Relaxed structures from a DFT study of Pt on Dy's site in Dy2O3 (Ia-3)

They can include metastable forms and reference structures, such as a clean host or a free molecule. Learned potentials proposed many of the starting structures, and made any amorphous part.

A periodic cell (Dy63O96Pt, charge -2, atomic moments summing to 0.9 μB), relaxed in r2SCAN:
160
Lattice="-10.5989 -10.5989 0 -10.5989 0 -10.5989 0 -10.5989 -10.5989" pbc="T T T"
O -12.104 -11.963 -20.159
O -14.847 -14.387 -19.831
O -17.273 -16.888 -19.706
Dy -13.583 -15.889 -18.555
Dy -12.907 -10.604 -18.547
Dy -15.895 -13.252 -18.203
Dy -10.557 -7.996 -18.213
O -17.279 -14.843 -17.393
O -14.539 -11.635 -17.393
O -9.228 -9.567 -17.372
O -14.8 -17.334 -17.296
O -11.682 -12.119 -17.278
O -16.726 -19.472 -17.104
O -19.683 -17.285 -16.947
O -14.414 -14.514 -16.943
O -12.081 -9.249 -16.944
Dy -10.524 -10.66 -15.953
Dy -7.904 -8.341 -15.96
Dy -13.264 -18.197 -15.914
Dy -15.911 -15.929 -15.923
Dy -10.612 -15.921 -15.885
Dy -18.542 -13.594 -15.891
Dy -13.253 -12.909 -15.893
Dy -15.897 -10.601 -15.887
Dy -10.583 -5.321 -15.903
O -14.401 -9.233 -14.864
O -14.357 -19.797 -14.806
O -17.409 -17.267 -14.836
O -12.113 -14.539 -14.843
O -9.109 -12.008 -14.797
O -11.677 -17.404 -14.521
O -16.936 -14.403 -14.526
O -14.864 -12.095 -14.525
O -9.545 -9.142 -14.525
O -11.631 -6.805 -14.528
O -14.54 -16.931 -14.408
O -19.82 -14.856 -14.402
O -9.244 -14.864 -14.407
O -11.968 -11.665 -14.405
O -6.658 -9.564 -14.374
Dy -15.909 -18.546 -13.593
Dy -10.609 -13.258 -13.579
Dy -8.284 -10.61 -13.256
Dy -12.898 -5.307 -13.251
Dy -18.202 -15.898 -13.246
Dy -12.924 -15.9 -13.24
Dy -13.579 -10.606 -13.247
Dy -2.992 -10.594 -13.244
Dy -10.608 -18.532 -12.91
Dy -15.904 -13.239 -12.891
Dy -5.297 -13.238 -12.929
Dy -10.579 -7.969 -12.922
O -11.991 -20.12 -12.106
O -9.241 -16.919 -12.117
O -14.538 -14.862 -12.075
O -17.274 -11.638 -12.101
O -6.666 -11.647 -12.082
O -11.947 -9.564 -12.095
O -9.221 -6.352 -12.095
O -11.661 -14.406 -11.958
O -20.162 -12.076 -11.986
O -9.554 -12.111 -11.951
O -14.813 -9.11 -11.984
O -4.272 -9.1 -11.958
O -6.335 -6.787 -11.958
O -11.634 -3.804 -11.979
O -14.373 -11.987 -11.664
O -12.078 -6.677 -11.652
O -12.106 -17.262 -11.633
O -17.406 -14.518 -11.642
O -6.79 -14.515 -11.648
O -3.805 -11.968 -11.633
O -9.087 -9.233 -11.637
Dy -10.615 -21.169 -10.62
Dy -7.924 -18.203 -10.605
Dy -10.597 -15.903 -10.597
Dy -13.257 -13.592 -10.583
Dy -18.536 -12.872 -10.566
Dy -7.942 -12.913 -10.598
Dy -10.587 -10.603 -10.6
Dy -5.298 -10.601 -10.597
Dy -13.245 -8.296 -10.601
Dy -2.664 -8.282 -10.597
Dy -7.945 -7.604 -10.601
Dy -15.889 -5.299 -10.603
Dy -10.595 -5.289 -10.597
Dy -5.316 -5.273 -10.57
Dy -13.234 -2.988 -10.596
Dy -15.916 -10.601 -10.538
O -17.193 -9.058 -9.802
O -9.103 -14.525 -9.552
O -14.383 -6.659 -9.575
O -9.097 -3.918 -9.563
O -12.078 -11.979 -9.55
O -6.799 -9.227 -9.548
O -3.813 -6.669 -9.546
O -16.84 -12.252 -9.302
O -9.558 -17.39 -9.229
O -14.825 -14.424 -9.192
O -6.345 -12.093 -9.219
O -11.618 -9.107 -9.229
O -1.068 -9.091 -9.232
O -9.552 -6.796 -9.229
O -9.3 -0.958 -9.187
O -11.959 -14.859 -9.088
O -9.218 -11.647 -9.093
O -14.478 -9.565 -9.092
O -3.936 -9.552 -9.094
O -6.679 -6.351 -9.094
O -11.952 -4.242 -9.11
Dy -10.592 -13.255 -8.286
Dy -15.934 -7.99 -8.317
Dy -5.301 -7.946 -8.286
Dy -10.553 -2.617 -8.265
Dy -8.292 -15.909 -7.952
Dy -12.884 -10.602 -7.95
Dy -7.604 -10.601 -7.944
Dy -8.307 -5.293 -7.945
Dy -2.983 -5.305 -7.934
Dy -10.594 -7.951 -7.606
Dy -5.313 -2.625 -7.581
Pt -8.05 -0.935 -7.58
O -14.487 -11.647 -6.8
O -9.223 -9.562 -6.792
O -11.958 -6.352 -6.807
O -1.353 -6.365 -6.794
O -6.679 -4.277 -6.793
O -9.552 -14.407 -6.665
O -11.618 -12.098 -6.66
O -6.343 -9.105 -6.668
O -4.246 -6.806 -6.666
O -9.621 -3.896 -6.674
O -6.798 -11.971 -6.34
O -12.089 -9.226 -6.341
O -9.1 -6.692 -6.34
O -3.793 -3.936 -6.326
O -6.658 -1.408 -6.106
Dy -13.243 -12.905 -5.294
Dy -10.595 -10.595 -5.289
Dy -15.859 -10.515 -5.344
Dy -7.943 -8.292 -5.293
Dy -2.629 -7.626 -5.303
Dy -5.301 -5.295 -5.294
Dy -8.002 -2.99 -5.339
O -9.092 -11.965 -4.256
O -6.791 -6.676 -4.258
O -1.482 -3.935 -4.257
O -9.556 -9.09 -3.931
O -6.348 -3.807 -3.933
O -4.219 -1.483 -3.921
O -11.957 -11.641 -3.792
O -6.668 -9.548 -3.797
O -3.916 -6.354 -3.803
Dy -10.586 -13.247 -2.994
Dy -5.284 -7.953 -2.975
Dy -7.604 -5.284 -2.659
Dy -8.29 -10.59 -2.636
O -3.918 -4.242 -1.512
O -6.335 -6.754 -1.401
O -9.124 -9.201 -1.071

A periodic cell (Dy63O96Pt, atomic moments summing to 0.9 μB), relaxed in r2SCAN:
160
Lattice="-10.5989 -10.5989 0 -10.5989 0 -10.5989 0 -10.5989 -10.5989" pbc="T T T"
O -12.05 -11.962 -20.143
O -14.844 -14.397 -19.823
O -17.28 -16.902 -19.706
Dy -13.608 -15.918 -18.552
Dy -12.9 -10.597 -18.545
Dy -15.9 -13.249 -18.205
Dy -10.582 -7.944 -18.228
O -9.174 -9.614 -17.457
O -17.042 -19.893 -17.417
O -17.278 -14.844 -17.388
O -14.525 -11.644 -17.396
O -14.905 -17.438 -17.271
O -11.656 -12.11 -17.268
O -19.691 -17.299 -16.951
O -14.413 -14.543 -16.943
O -12.05 -9.232 -16.947
Dy -13.265 -18.212 -15.904
Dy -21.185 -15.905 -15.897
Dy -15.913 -15.909 -15.905
Dy -10.619 -15.909 -15.892
Dy -18.547 -13.587 -15.889
Dy -13.261 -12.917 -15.897
Dy -10.582 -10.644 -15.914
Dy -7.935 -8.335 -15.935
O -17.41 -17.292 -14.872
O -14.393 -9.226 -14.865
O -14.4 -19.824 -14.846
O -12.111 -14.531 -14.85
O -9.116 -11.987 -14.842
O -9.543 -9.107 -14.574
O -11.667 -17.401 -14.528
O -16.943 -14.41 -14.519
O -14.858 -12.095 -14.526
O -11.636 -6.796 -14.532
O -14.541 -16.943 -14.404
O -19.821 -14.853 -14.395
O -9.251 -14.864 -14.394
O -11.967 -11.645 -14.419
O -6.664 -9.549 -14.441
Dy -15.904 -18.55 -13.596
Dy -10.611 -13.254 -13.584
Dy -13.583 -10.597 -13.253
Dy -8.282 -10.604 -13.267
Dy -18.202 -15.897 -13.246
Dy -12.925 -15.898 -13.247
Dy -2.985 -10.597 -13.24
Dy -12.896 -5.296 -13.247
Dy -10.61 -18.538 -12.91
Dy -15.902 -13.243 -12.899
Dy -5.291 -13.245 -12.909
Dy -10.584 -7.949 -12.923
O -11.966 -20.153 -12.07
O -9.252 -16.916 -12.119
O -14.54 -14.854 -12.089
O -17.267 -11.655 -12.052
O -6.664 -11.632 -12.102
O -11.953 -9.551 -12.106
O -9.222 -6.341 -12.094
O -11.665 -14.394 -11.971
O -9.547 -12.094 -11.977
O -14.819 -9.098 -11.982
O -4.256 -9.097 -11.97
O -6.342 -6.787 -11.973
O -11.635 -3.799 -11.959
O -20.142 -12.087 -11.91
O -14.393 -11.972 -11.656
O -9.089 -9.226 -11.666
O -12.11 -17.265 -11.645
O -17.408 -14.506 -11.618
O -6.792 -14.51 -11.646
O -3.794 -11.964 -11.633
O -12.075 -6.668 -11.647
Dy -10.58 -21.149 -10.574
Dy -7.953 -18.164 -10.622
Dy -10.615 -15.886 -10.604
Dy -13.259 -13.579 -10.598
Dy -18.532 -12.867 -10.555
Dy -7.946 -12.9 -10.602
Dy -15.892 -10.56 -10.577
Dy -10.587 -10.597 -10.606
Dy -5.297 -10.596 -10.595
Dy -13.231 -8.288 -10.601
Dy -2.659 -8.28 -10.595
Dy -7.947 -7.607 -10.602
Dy -10.589 -5.292 -10.593
Dy -5.312 -5.29 -10.591
Dy -13.234 -2.982 -10.588
O -17.258 -9.068 -9.813
O -9.11 -14.516 -9.56
O -12.086 -11.967 -9.558
O -6.793 -9.223 -9.552
O -14.415 -6.681 -9.565
O -3.81 -6.653 -9.55
O -9.096 -3.9 -9.539
O -9.576 -17.37 -9.229
O -14.899 -14.355 -9.226
O -6.341 -12.092 -9.226
O -11.623 -9.103 -9.229
O -1.054 -9.086 -9.222
O -9.551 -6.793 -9.226
O -11.988 -14.838 -9.1
O -17.042 -11.917 -9.068
O -9.221 -11.638 -9.103
O -14.492 -9.553 -9.103
O -3.924 -9.55 -9.096
O -6.676 -6.347 -9.1
O -11.968 -4.255 -9.086
O -9.172 -0.996 -9.015
Dy -15.942 -7.992 -8.353
Dy -10.596 -13.242 -8.293
Dy -5.299 -7.944 -8.286
Dy -10.589 -2.656 -8.263
Dy -8.296 -15.889 -7.954
Pt -18.328 -10.669 -7.881
Dy -12.891 -10.596 -7.947
Dy -7.603 -10.596 -7.946
Dy -8.295 -5.305 -7.942
Dy -3.001 -5.282 -7.944
Dy -10.596 -7.953 -7.601
Dy -5.324 -2.617 -7.567
O -14.502 -11.649 -6.792
O -9.221 -9.556 -6.789
O -11.989 -6.357 -6.799
O -1.364 -6.342 -6.809
O -6.677 -4.267 -6.795
O -9.554 -14.401 -6.666
O -11.625 -12.094 -6.664
O -6.341 -9.099 -6.668
O -4.245 -6.792 -6.671
O -9.576 -3.827 -6.667
O -6.796 -11.969 -6.34
O -12.086 -9.228 -6.333
O -9.11 -6.676 -6.335
O -3.809 -3.914 -6.337
O -6.74 -1.449 -6.189
Dy -13.229 -12.907 -5.293
Dy -15.882 -10.618 -5.318
Dy -10.587 -10.598 -5.287
Dy -5.299 -10.595 -5.296
Dy -7.944 -8.291 -5.291
Dy -2.636 -7.612 -5.307
Dy -5.296 -5.3 -5.294
Dy -7.971 -3.018 -5.289
O -6.79 -6.672 -4.259
O -9.089 -11.967 -4.222
O -1.475 -3.926 -4.247
O -9.547 -9.1 -3.917
O -6.343 -3.811 -3.919
O -4.236 -1.494 -3.925
O -11.956 -11.643 -3.786
O -6.665 -9.555 -3.787
O -3.911 -6.345 -3.806
Dy -10.583 -13.244 -2.967
Dy -5.288 -7.942 -2.984
Dy -7.606 -5.29 -2.654
Dy -8.279 -10.587 -2.62
O -3.911 -4.242 -1.495
O -6.339 -6.753 -1.399
O -9.123 -9.203 -1.051
Dy -5.297 -5.289 -0.007

A periodic cell (Dy63O96Pt, charge +2, atomic moments summing to 0.9 μB), relaxed in r2SCAN:
160
Lattice="-10.5989 -10.5989 0 -10.5989 0 -10.5989 0 -10.5989 -10.5989" pbc="T T T"
O -12.001 -11.965 -20.142
O -14.841 -14.405 -19.826
O -17.282 -16.981 -19.713
Dy -13.59 -15.9 -18.55
Dy -12.882 -10.599 -18.548
Dy -15.895 -13.248 -18.21
Dy -10.577 -7.93 -18.234
O -9.03 -9.638 -17.525
O -16.97 -19.903 -17.404
O -17.269 -14.857 -17.4
O -14.507 -11.648 -17.401
O -14.911 -17.446 -17.268
O -11.629 -12.108 -17.269
O -19.691 -17.308 -16.96
O -12 -9.233 -16.953
O -14.4 -14.545 -16.941
Dy -13.256 -18.222 -15.901
Dy -21.187 -15.902 -15.898
Dy -15.905 -15.892 -15.894
Dy -18.549 -13.588 -15.901
Dy -13.249 -12.917 -15.903
Dy -10.575 -10.654 -15.903
Dy -7.923 -8.31 -15.906
O -14.429 -19.855 -14.877
O -17.398 -17.289 -14.867
O -14.384 -9.227 -14.862
O -12.097 -14.529 -14.846
O -9.087 -11.986 -14.839
O -9.532 -9.098 -14.592
O -11.663 -17.41 -14.526
O -16.945 -14.407 -14.524
O -14.835 -12.096 -14.521
O -11.639 -6.796 -14.537
O -14.535 -16.958 -14.403
O -19.824 -14.857 -14.403
O -9.23 -14.861 -14.408
O -11.945 -11.629 -14.423
O -6.664 -9.557 -14.439
Dy -15.898 -18.548 -13.582
Dy -10.605 -13.255 -13.578
Dy -13.579 -10.588 -13.263
Dy -18.208 -15.898 -13.249
Dy -12.922 -15.898 -13.249
Dy -8.281 -10.604 -13.241
Dy -2.981 -10.61 -13.234
Dy -12.9 -5.299 -13.249
Dy -10.605 -18.542 -12.919
Dy -5.297 -13.256 -12.892
Dy -15.898 -13.248 -12.915
Dy -10.591 -7.946 -12.924
O -11.945 -20.168 -12.074
O -9.23 -16.935 -12.089
O -14.535 -14.839 -12.095
O -17.263 -11.641 -12.059
O -6.662 -11.636 -12.098
O -11.97 -9.545 -12.104
O -9.225 -6.341 -12.094
O -11.663 -14.386 -11.971
O -9.553 -12.088 -11.974
O -14.864 -9.093 -11.97
O -4.237 -9.102 -11.977
O -6.346 -6.791 -11.973
O -11.639 -3.802 -11.961
O -20.131 -12.099 -11.905
O -12.097 -17.268 -11.652
O -9.101 -9.222 -11.666
O -17.397 -14.508 -11.63
O -6.791 -14.53 -11.642
O -3.786 -11.971 -11.636
O -14.43 -11.941 -11.621
O -12.08 -6.67 -11.644
Dy -10.575 -21.143 -10.594
Dy -8.005 -18.17 -10.614
Dy -10.623 -15.872 -10.601
Dy -13.256 -13.575 -10.597
Dy -18.522 -12.888 -10.591
Dy -7.95 -12.902 -10.596
Dy -15.872 -10.579 -10.632
Dy -10.599 -10.593 -10.599
Dy -5.292 -10.597 -10.589
Dy -13.236 -8.278 -10.605
Dy -2.65 -8.28 -10.594
Dy -7.951 -7.61 -10.597
Dy -10.588 -5.295 -10.599
Dy -5.307 -5.306 -10.604
Dy -13.228 -2.984 -10.59
O -9.11 -14.519 -9.557
O -12.106 -11.958 -9.557
O -6.789 -9.225 -9.556
O -3.801 -6.653 -9.556
O -14.414 -6.681 -9.543
O -9.092 -3.89 -9.537
O -17.665 -9.32 -9.415
O -9.577 -17.363 -9.241
O -14.911 -14.35 -9.23
O -6.34 -12.095 -9.228
O -11.666 -9.106 -9.222
O -1.03 -9.09 -9.228
O -9.554 -6.79 -9.222
O -11.996 -14.832 -9.11
O -16.97 -11.893 -9.093
O -9.229 -11.638 -9.106
O -14.57 -9.54 -9.115
O -3.909 -9.55 -9.097
O -6.67 -6.34 -9.097
O -11.956 -4.245 -9.072
O -9.03 -0.961 -8.973
Dy -10.604 -13.238 -8.292
Dy -15.898 -7.936 -8.291
Dy -5.296 -7.95 -8.288
Dy -10.577 -2.668 -8.263
Dy -8.291 -15.886 -7.955
Pt -18.17 -10.599 -7.949
Dy -12.929 -10.599 -7.95
Dy -7.605 -10.599 -7.949
Dy -8.291 -5.312 -7.944
Dy -2.991 -5.298 -7.947
Dy -10.604 -7.96 -7.607
Dy -5.299 -2.663 -7.608
O -14.57 -11.658 -6.783
O -9.229 -9.56 -6.793
O -11.996 -6.365 -6.79
O -1.357 -6.353 -6.826
O -6.683 -4.216 -6.785
O -9.554 -14.408 -6.676
O -11.666 -12.092 -6.676
O -6.34 -9.103 -6.67
O -4.242 -6.793 -6.672
O -9.576 -3.835 -6.658
O -7.065 -1.279 -6.485
O -3.815 -3.918 -6.356
O -6.789 -11.973 -6.343
O -12.107 -9.24 -6.342
O -9.11 -6.679 -6.342
Dy -13.236 -12.919 -5.294
Dy -10.599 -10.605 -5.3
Dy -5.292 -10.601 -5.309
Dy -7.95 -8.296 -5.302
Dy -2.63 -7.615 -5.308
Dy -10.623 -5.326 -5.297
Dy -5.294 -5.302 -5.298
Dy -8.005 -3.028 -5.285
Dy -5.273 -0.019 -5.266
O -6.791 -6.668 -4.256
O -1.481 -3.929 -4.255
O -9.101 -11.976 -4.234
O -9.553 -9.11 -3.925
O -6.354 -3.785 -3.935
O -4.265 -1.506 -3.929
O -11.97 -11.653 -3.794
O -6.662 -9.562 -3.801
O -3.916 -6.342 -3.815
Dy -10.591 -13.252 -2.975
Dy -5.297 -7.942 -3.006
Dy -8.281 -10.595 -2.658
Dy -7.599 -5.299 -2.65
O -3.917 -4.257 -1.485
O -6.354 -6.814 -1.365
O -9.088 -9.212 -1.06
Dy -5.294 -5.297 -0.002

A periodic cell (Dy31O48Pt, charge -3), relaxed in r2SCAN with forces of up to 0.13 eV/Å left:
80
Lattice="0 0 -10.5989 0 10.5989 0 10.5989 0 0" pbc="T T T"
Dy 7.936 2.279 -10.59
Dy 2.6 2.981 -10.588
Dy 5.281 5.309 -10.553
Dy 7.94 7.599 -10.565
Dy 5.285 10.515 -10.552
Dy 0.112 0.047 -10.525
Dy 2.689 8.321 -10.531
O 4.085 1.603 -9.796
O 1.498 6.659 -9.553
O 6.801 3.906 -9.544
O 9.103 9.214 -9.542
O 4.526 8.774 -9.409
Pt 2.628 0.322 -9.173
O 9.538 1.504 -9.215
O 1.02 3.845 -9.22
O 6.417 6.716 -9.181
O 6.704 1.008 -9.079
O 3.921 4.282 -9.065
O 9.241 6.31 -9.102
O 1.28 9.435 -8.959
Dy 5.309 2.618 -8.26
Dy 10.583 7.917 -8.247
Dy 2.306 5.303 -7.939
Dy 7.622 5.283 -7.931
Dy 8.312 10.583 -7.943
Dy 0.055 2.606 -7.608
Dy 5.284 7.976 -7.554
O 9.27 4.248 -6.774
O 3.924 6.298 -6.776
O 6.717 9.557 -6.786
O 1.291 1.137 -6.662
O 6.41 3.84 -6.665
O 1.04 6.78 -6.642
O 9.546 9.071 -6.643
O 4.46 1.703 -6.496
O 9.074 1.36 -6.336
O 1.532 3.95 -6.327
O 6.809 6.663 -6.307
O 4.01 9.055 -6.089
Dy 2.672 2.25 -5.357
Dy 0.049 -0.001 -5.325
Dy 5.281 0.015 -5.343
Dy 7.953 2.981 -5.298
Dy 0.024 5.283 -5.281
Dy 5.291 5.263 -5.296
Dy 2.681 7.604 -5.279
Dy 7.946 8.294 -5.27
O 6.837 1.38 -4.206
O 3.801 3.917 -4.228
O 9.113 6.666 -4.235
O 1.494 9.206 -4.232
O 1.024 1.475 -3.911
O 9.539 3.812 -3.926
O 4.274 6.747 -3.902
O 6.381 9.099 -3.897
O 3.927 1.034 -3.773
O 6.67 4.247 -3.782
O 1.369 6.333 -3.762
O 9.24 9.541 -3.776
Dy 5.293 2.621 -2.972
Dy 0.012 7.963 -2.966
Dy 2.313 0 -2.642
Dy 3.005 5.283 -2.63
Dy 8.283 5.298 -2.637
Dy 7.623 10.59 -2.628
Dy 10.584 2.638 -2.32
Dy 5.306 7.938 -2.308
O 3.955 9.519 -1.561
O 9.245 1.043 -1.467
O 1.349 4.276 -1.502
O 6.672 6.323 -1.471
O 6.364 1.468 -1.367
O 4.262 3.816 -1.363
O 9.54 6.799 -1.362
O 1.046 9.117 -1.349
O 1.471 1.452 -1.18
O 6.83 9.198 -1.056
O 9.083 3.929 -1.038
O 3.792 6.66 -1.04
Dy 0.003 5.308 0.001

A periodic cell (Dy63O96Pt, atomic moments summing to 0.9 μB), relaxed in r2SCAN:
160
Lattice="-10.5989 -10.5989 0 -10.5989 0 -10.5989 0 -10.5989 -10.5989" pbc="T T T"
O -12.058 -11.963 -20.143
O -14.848 -14.396 -19.823
O -17.285 -16.897 -19.705
Dy -13.614 -15.921 -18.554
Dy -12.905 -10.597 -18.543
Dy -15.904 -13.249 -18.204
Dy -10.588 -7.944 -18.228
O -9.188 -9.622 -17.455
O -17.056 -19.899 -17.42
O -17.283 -14.844 -17.386
O -14.529 -11.643 -17.395
O -14.909 -17.439 -17.27
O -11.664 -12.111 -17.267
O -19.698 -17.304 -16.951
O -14.417 -14.544 -16.944
O -12.057 -9.231 -16.947
Dy -13.268 -18.209 -15.904
Dy -15.918 -15.911 -15.906
Dy -10.623 -15.909 -15.892
Dy -18.552 -13.587 -15.887
Dy -13.268 -12.919 -15.896
Dy -10.591 -10.643 -15.914
Dy -7.939 -8.337 -15.935
Dy -10.59 -5.308 -15.896
O -17.415 -17.293 -14.872
O -14.397 -9.227 -14.866
O -14.404 -19.824 -14.848
O -12.115 -14.532 -14.85
O -9.119 -11.985 -14.846
O -9.548 -9.107 -14.575
O -11.669 -17.402 -14.527
O -16.948 -14.411 -14.518
O -14.864 -12.096 -14.526
O -11.642 -6.797 -14.532
O -14.546 -16.944 -14.403
O -19.826 -14.854 -14.393
O -9.251 -14.858 -14.402
O -11.97 -11.648 -14.42
O -6.667 -9.55 -14.445
Dy -15.909 -18.551 -13.594
Dy -10.614 -13.255 -13.586
Dy -13.585 -10.598 -13.254
Dy -8.284 -10.605 -13.27
Dy -18.205 -15.898 -13.245
Dy -12.928 -15.9 -13.247
Dy -2.99 -10.596 -13.24
Dy -12.9 -5.295 -13.247
Dy -10.613 -18.539 -12.908
Dy -15.905 -13.245 -12.899
Dy -5.294 -13.242 -12.91
Dy -10.586 -7.949 -12.923
O -11.971 -20.155 -12.069
O -9.255 -16.913 -12.126
O -14.544 -14.857 -12.089
O -6.667 -11.63 -12.103
O -11.952 -9.553 -12.108
O -9.226 -6.34 -12.092
O -11.666 -14.396 -11.972
O -9.55 -12.094 -11.979
O -17.272 -11.662 -12.049
O -14.813 -9.102 -11.986
O -4.26 -9.096 -11.969
O -6.346 -6.787 -11.973
O -11.639 -3.799 -11.958
O -20.148 -12.087 -11.904
O -14.391 -11.978 -11.662
O -9.09 -9.226 -11.668
O -12.113 -17.267 -11.644
O -17.413 -14.507 -11.615
O -6.794 -14.506 -11.65
O -3.798 -11.963 -11.634
O -12.08 -6.669 -11.649
Dy -10.589 -21.148 -10.574
Dy -7.953 -18.16 -10.627
Dy -10.617 -15.889 -10.604
Dy -5.301 -15.887 -10.606
Dy -13.259 -13.58 -10.6
Dy -18.537 -12.87 -10.554
Dy -7.949 -12.9 -10.602
Dy -15.892 -10.565 -10.574
Dy -10.589 -10.597 -10.607
Dy -5.302 -10.595 -10.595
Dy -13.233 -8.29 -10.601
Dy -2.663 -8.279 -10.594
Dy -7.952 -7.607 -10.602
Dy -10.595 -5.293 -10.593
Dy -5.315 -5.291 -10.591
Dy -13.24 -2.982 -10.588
O -17.212 -9.033 -9.868
O -9.113 -14.517 -9.56
O -12.086 -11.969 -9.559
O -6.797 -9.223 -9.551
O -14.418 -6.682 -9.567
O -3.813 -6.653 -9.549
O -9.104 -3.899 -9.537
O -9.581 -17.372 -9.228
O -14.904 -14.353 -9.227
O -6.344 -12.092 -9.225
O -11.623 -9.103 -9.228
O -1.06 -9.086 -9.222
O -9.555 -6.792 -9.225
O -11.99 -14.841 -9.1
O -17.06 -11.92 -9.062
O -9.224 -11.639 -9.102
O -14.489 -9.559 -9.1
O -3.929 -9.55 -9.095
O -6.679 -6.346 -9.1
O -11.974 -4.256 -9.087
O -9.186 -0.995 -9.006
Dy -15.948 -7.998 -8.36
Dy -10.599 -13.244 -8.292
Dy -5.303 -7.945 -8.285
Dy -10.599 -2.658 -8.261
Dy -8.3 -15.891 -7.953
Dy -12.89 -10.597 -7.947
Dy -7.606 -10.597 -7.945
Dy -8.298 -5.304 -7.942
Dy -3.004 -5.282 -7.944
Pt -7.752 -0.101 -7.855
Dy -10.598 -7.953 -7.6
Dy -5.324 -2.619 -7.569
O -14.504 -11.65 -6.793
O -9.224 -9.557 -6.785
O -11.993 -6.356 -6.8
O -1.369 -6.343 -6.809
O -6.682 -4.261 -6.793
O -9.558 -14.403 -6.664
O -11.627 -12.095 -6.66
O -6.345 -9.099 -6.667
O -4.249 -6.791 -6.672
O -9.58 -3.827 -6.667
O -6.801 -11.969 -6.338
O -12.088 -9.228 -6.331
O -9.112 -6.676 -6.335
O -3.812 -3.913 -6.338
O -6.749 -1.437 -6.203
Dy -13.232 -12.906 -5.293
Dy -15.88 -10.613 -5.322
Dy -10.589 -10.597 -5.283
Dy -5.304 -10.595 -5.294
Dy -7.947 -8.291 -5.289
Dy -2.642 -7.612 -5.306
Dy -5.298 -5.3 -5.295
Dy -7.976 -3.015 -5.294
O -6.792 -6.671 -4.262
O -9.093 -11.967 -4.216
O -1.479 -3.926 -4.247
O -9.549 -9.101 -3.913
O -6.347 -3.804 -3.926
O -4.243 -1.491 -3.929
O -11.961 -11.645 -3.784
O -6.669 -9.556 -3.783
O -3.916 -6.344 -3.805
Dy -10.587 -13.245 -2.964
Dy -5.291 -7.943 -2.98
Dy -7.608 -5.285 -2.659
Dy -8.283 -10.588 -2.614
O -3.916 -4.241 -1.497
O -6.341 -6.74 -1.407
O -9.129 -9.204 -1.046

A periodic cell (Dy31O48Pt, atomic moments summing to 1 μB), relaxed in r2SCAN with forces of up to 0.11 eV/Å left:
80
Lattice="0 0 -10.5989 0 10.5989 0 10.5989 0 0" pbc="T T T"
Dy 2.628 2.979 -10.594
Dy 0.014 5.31 -10.577
Dy 5.303 5.303 -10.575
Dy 7.966 7.59 -10.564
Dy 2.724 8.306 -10.57
Dy 5.36 10.493 -10.554
O 3.833 1.279 -9.608
O 6.797 3.905 -9.549
O 1.521 6.72 -9.524
O 9.173 9.217 -9.54
O 4.419 8.914 -9.337
O 9.557 1.498 -9.227
O 1.033 3.811 -9.217
O 6.398 6.735 -9.201
O 6.7 1.026 -9.088
O 3.921 4.202 -9.101
O 1.476 9.772 -9.071
O 9.273 6.356 -9.044
Dy 5.327 2.636 -8.313
Dy 0.053 7.965 -8.261
Pt 2.724 0.489 -8.116
Dy 2.307 5.277 -7.931
Dy 7.622 5.284 -7.938
Dy 8.321 10.578 -7.936
Dy 0 2.629 -7.61
Dy 5.266 7.949 -7.574
O 1.368 0.89 -6.755
O 4.049 1.491 -6.833
O 9.236 4.209 -6.794
O 3.924 6.26 -6.782
O 6.708 9.54 -6.807
O 6.335 3.727 -6.663
O 1.045 6.764 -6.659
O 9.566 9.066 -6.649
O 9.143 1.34 -6.327
O 1.483 3.872 -6.341
O 6.805 6.624 -6.319
O 3.979 9.032 -6.11
Dy 2.635 2.294 -5.256
Dy 7.963 2.954 -5.282
Dy 5.302 5.261 -5.29
Dy 10.597 5.283 -5.288
Dy 2.678 7.563 -5.268
Dy 7.939 8.257 -5.291
Dy 5.274 10.538 -5.35
Dy 10.578 10.52 -5.234
O 6.8 1.354 -4.256
O 3.802 3.882 -4.242
O 9.109 6.648 -4.233
O 1.49 9.179 -4.215
O 1.036 1.471 -3.931
O 9.558 3.787 -3.916
O 4.276 6.719 -3.891
O 6.35 9.099 -3.931
O 3.932 1.032 -3.844
O 6.68 4.22 -3.787
O 1.364 6.288 -3.762
O 9.228 9.511 -3.777
Dy 5.31 2.609 -2.977
Dy 0.016 7.913 -2.952
Dy 7.603 10.585 -2.657
Dy 3.007 5.269 -2.626
Dy 8.289 5.279 -2.632
Dy 2.332 10.566 -2.649
Dy 0.005 2.648 -2.305
Dy 5.315 7.923 -2.316
O 9.235 1.048 -1.505
O 1.382 4.238 -1.459
O 6.679 6.325 -1.476
O 3.961 9.547 -1.512
O 6.353 1.459 -1.36
O 4.26 3.773 -1.35
O 9.553 6.776 -1.342
O 1.06 9.096 -1.334
O 1.514 1.369 -1.072
O 6.843 9.192 -1.05
O 9.12 3.924 -1.022
O 3.806 6.66 -1.035
Dy 0.019 0.027 -0.018
Dy 7.949 2.294 -0.003
